First-principles data

- Mn2Pd3Sn [C2/m]: DFT-r2SCAN formation energy from the elements -0.5 eV/atom
- KCu2S3 [Cmcm]: DFT-r2SCAN bulk modulus 33 GPa
- tetragonal Ba₅OS₄ [I4]: DFT-HSE06 computed bandgap 3.2 eV
- triclinic Zn₁₆Tl₁₅Li₁₆NaS₃₂ [P1]: r²SCANh D_calc 5.25 g/cc, energy relative to competing phases 40 meV/atom
- hexagonal InAlO₃ (indium aluminum oxide) [P6₃/mmc], Hᵢ defect: derived from HSE06, and from the study of a defect (r²SCAN, against HSE06's band edges) defect formation energy of hydrogen in the +1 charge state at the hydrogen donor transition level 2.33 eV
- orthorhombic SrCaSi₃ (strontium calcium silicide) [Cmcm], (101)-oriented surface: DFT (LDA) surface energy γ 0.8 J m-2
- orthorhombic Th₃Al₄ intermetallic [Immm]: r²SCAN+rVV10 volume 25 Å3/atom
- Ca3Ga2O6 [I4/mmm]: DFT-HSE06 formation energy from the elements -2.5 eV/atom
- Ni5Pd7 [C2/m], (001) surface: RPBE (remark: on the second side of (001), next to Ni and Pd) final-state energy EFS for H₂O dissociation (adjacent fragments, RPBE) 0.26 eV
- monoclinic TcCoSb₂O₆ [C2/c]: r²SCAN+U largest atomic magnetic moment 2.60 μ_B, spontaneous magnetization 0.00 T, magnetic energy difference ΔE = E_other − EFM (lowest-energy other order) -38 meV per magnetic atom
- rhombohedral ordered KBr₀.₅Cl₀.₅ [R-3m]: DFT-HSE06 computed smallest direct band-gap energy Eg,dir 5.77 eV
- monoclinic Li₃ScCl₆ (lithium scandium chloride) [C2]: PBE0 bandgap calculated with the PBE0 hybrid functional 6.30 eV
- tetragonal Al₇Ag₁₆B₈AsO₃₂ [I-4]: DFT-HSE06 computed bandgap 0.0 eV
- trigonal SrMg₅P₄ (strontium magnesium phosphide) [P-3m1], Hᵢ defect: the study of a defect (r²SCAN, against HSE06's band edges) defect formation energy at mid-gap under the most favorable growth conditions 1.48 eV
- tetragonal CoLaPO [P4/nmm], double counting: fixed, kelvin: 600: r²SCAN+DMFT at 600 K with a fixed double counting minimum of the magnetic-ion character at the VBM and at the CBM (DMFT, 0 if gapless or if the gap is set by a wide band) 0.00 %
- orthorhombic Ti₄SnN₂ (titanium tin nitride) [Cmcm]: DFT-r2SCAN D_calc 6.04 g/cc, energy relative to competing phases 104 meV/atom, cohesive energy (E_coh) 5.74 eV/atom, electronic density of states at the Fermi level N(EF) 0.47 per eV per atom
- monoclinic ordered Zn₂W₀.₈₇₅Mo₀.₁₂₅O₄ [C2]: r²SCAN+U bulk modulus 92 GPa
- antiperovskite SnCo₃C: DFT-r2SCAN bulk modulus 222 GPa
- Cu2CdSn3S8 [P4332]: DFT-HSE06 computed smallest direct band-gap energy Eg,dir 1.86 eV, computed Eg^SOC 1.63 eV
- HoRuGa3 [Pm-3m], (211) surface: DFT-PBEsol (remark: perhaps lowered by a distortion) surface energy γ 1.6 J m-2
- BiS2 [C2/m]: r²SCAN+D4 exfoliation energy 26.0 meV/Å^2, exfoliation energy without dispersion correction 13.05 meV/Å^2
- monoclinic Cu₂ZnSnS₄ (copper zinc tin sulfide) [Pc]: r²SCAN+rVV10 bulk modulus 80 GPa; vs experiment: Cu2ZnSnS4 (ordered kesterite, I-4): bulk modulus 74 GPa (300 K, high-pressure powder XRD)
- monoclinic PbSi₇N₁₀ [Pc]: DFT-r2SCAN formation energy from the elements -1.1 eV/atom
- tetragonal SrAl₁₂ intermetallic [I4/mmm]: DFT-r2SCAN r2SCAN-calculated oxygen adsorption energy ΔE_O -2.011 eV
- triclinic YIn₁₇Al₆O₃₆ (yttrium indium aluminum oxide) [P1]: DFT-HSE06 computed bandgap 3.4 eV
- orthorhombic Ca₂Ni₉Ga intermetallic [Cmmm], (010)-oriented surface: DFT-r2SCAN surface energy γ 1.6 J m-2
- CeCr2Al20 [Fd-3m]: DFT-r2SCAN D_calc 3.50 g/cc, energy relative to competing phases -15 meV/atom, cohesive energy (E_coh) 3.76 eV/atom, electronic density of states at the Fermi level N(EF) 0.46 per eV per atom
- tetragonal FeNi₄Zn₃ intermetallic [P4/mmm], (103)-oriented surface: DFT-r2SCAN surface energy γ 1.9 J m-2
- cubic ScAgZn₄ intermetallic [F-43m], neutral V_Zn defect, Zn-rich regime: DFT-r2SCAN defect formation energy 0.5 eV
- hexagonal Eu₃H (europium hydride) [P6₃/mcm], (10-10)-oriented surface: DFT-r2SCAN electron work function 2.7 eV
- monoclinic Sc₈As₄Se₃ [C2/m]: DFT-r2SCAN formation energy from the elements -1.6 eV/atom
- rhombohedral TaNb₂VSe₈ (tantalum niobium vanadium selenide) [R3m]: r²SCAN+rVV10 computed bandgap 0.0 eV